Simulation summary

Task: estimate the PET-OMat-S (machine-learned potential) result for AsGa₄NSb₂ (I4̄2m).
Answer: volume 23 Å3/atom

Q: What does GFN1-xTB (tight binding) give for C3GeSi10 (R3m)?
A: The volume is 17 Å3/atom.

Task: estimate the SevenNet-0 (machine-learned potential) result for AgKO₂S₂Zn₃ (Cm).
Answer: volume 18 Å3/atom

Q: What does optB86b-vdW give for pyrite PdSe₂?
A: The volume is 20 Å3/atom.
Measurements on PdSe2 (Pbca) find a volume of 21.20 Å³/atom (diffraction).

Q: What does r2SCAN give for Sc6Ni2PdZn3 (Cmmm)?
A: The volume is 17 Å3/atom.

Q: What does B1WC give for BaBiCaH (P6̄m2)?
A: The volume is 28 Å3/atom.

Task: estimate the PBEsol result for PdIn (Pnma).
Answer: volume 18 Å3/atom

Task: estimate the r2SCAN+D3(BJ)-ATM result for SeSiY₂ (R3̄m).
Answer: volume 25 Å3/atom